First-principles data

crystal; space group; system; functional; remark; result; expt.
pyrochlore La2Ti2O7; Fd-3m; +2% biaxial strain in the (110) plane; r2SCAN; -; "strain energy per atom 10.27 meV/atom; mean in-plane normal stress in the tension-positive convention 6.504 GPa"; -
rhombohedral lutetium oxyfluoride (LuOF); R-3m, no. 166; -; PET-OMat-S (machine-learned potential); -; mean atomic volume 12.4 Å3/atom; -
orthorhombic tridymite (SiO2); C2221; +3% uniaxial strain along [010]; CHGNet 0.3.0 (machine-learned potential); -; "strain energy per atom 1.731 meV/atom; uniaxial stress (tension positive) 1.127 GPa"; -
TaMoS3Se; P3m1; +1% uniaxial strain along [1-100]; rev-vdW-DF2; -; "a 3.298 Å; lattice constant c 12.43 Å; density 6.451 g/cm3; mean nearest-neighbor separation 2.465 Å; d_min(Ta–first shell) 2.451 Å; distance from Ta to its farthest first-shell neighbor 2.593 Å"; -
hexagonal ZnNaCO3F; P-6m2, no. 187; -; LDA; -; heat of formation -1.95 eV/atom; -
Ga4Te2SeS; P3m1; -; LDA; doubtful: the gap is so narrow that the bands may be inverted; average electron effective mass 0.12 m₀; -
rhombohedral lead metaniobate (PbNb2O6); R3, no. 146; -; RPBE; -; average electron effective mass 4.20 m₀; -
layered TiLiO2; R-3m, no. 166; -; PBEsol; -; mean atomic volume 8.9 Å3/atom; -
quaternary Heusler CrFeCoGa; F-43m; -; PET-OMat-S (machine-learned potential); -; "Hill shear modulus 33.25 GPa; isotropic Young's modulus in the Voigt–Reuss–Hill (VRH) scheme 91.62 GPa; second-order elastic constant C11 126.2 GPa; second-order elastic constant C12 124.0 GPa; second-order elastic constant C44 105.7 GPa; Voigt-Reuss-Hill Poisson ratio ν_VRH 0.378"; -
monoclinic Al8Ni2PtRu; C2, no. 5; -; r2SCAN; -; theoretical band gap 0.00 eV; -
RbCuTaN2; P-4m2; -; WC; doubtful: it includes the strain energy of another functional's geometry; heat of formation -0.31 eV/atom; -
Fe7Co4Ni3; P4mm; -; EAM (force field); -; second-order elastic constant C44 117.8 GPa; -
zinc-blende AlP; F-43m; -; PBEsol; -; "density 2.350 g/cm3; mean nearest-neighbor separation 2.369 Å; a 5.471 Å; avg. NN distance at the P site (4 neighbors) 2.369 Å"; density 2.38 g/cm³ (zincblende), a = 5.463 Å (cubic)
orthorhombic Al2TlKF8; Cmmm, no. 65; +2% biaxial strain parallel to (001); PBE; -; theoretical Eg (direct) 5.919 eV; -
rhombohedral Al2YLuO6; R32, no. 155; -; HSE06@PBE; -; theoretical Eg (direct) 7.300 eV; -
tetragonal PZT 50/50 (Pb2ZrTiO6); P4mm, no. 99; -; PW91; doubtful: it includes the strain energy of another functional's geometry; ΔE relative to I4mm -10.50 meV/atom; -
InGaSe3; P63/mmc; -; r2SCAN; -; heat of formation -0.51 eV/atom; -
hexagonal iron monoantimonide (FeSb); P63/mmc, no. 194; spin polarisation off; r2SCAN; -; density of states N(E) averaged over approximately EF ± 0.4 eV 1.220 states/eV per atom; -
monoclinic ZnMgSi2N4; P21, no. 4; -3% [001] uniaxial strain; PBE; -; "a 5.344 Å; b-axis lattice constant 5.091 Å; lattice constant c 6.205 Å; density 3.972 g/cm3; mean nearest-neighbor separation 1.821 Å; d_min(Si–first shell) 1.735 Å"; -
CdCoSe2; R3m; -; LDA; -; magnetic moment 0.43 μB per atom; -
tetragonal AgCsO; I4/mmm, no. 139; -; PET-MAD-S 1.6 (machine-learned potential); -; mean atomic volume 27.1 Å3/atom; volume 26.96 Å³/atom (diffraction)
WNbS4; -; two-dimensional (2D) nanosheet, uniaxially strained in-plane by +2%, normal to a shortest lattice vector; PBE; -; WF 5.91 eV; -
Sc4GeAlC2; P-6m2; -; SevenNet-l3i5 (machine-learned potential); -; bulk elastic modulus 98 GPa; -
tungsten diselenide (WSe2); -; two-dimensional (2D) nanosheet; r2SCAN; -; WF 5.12 eV; -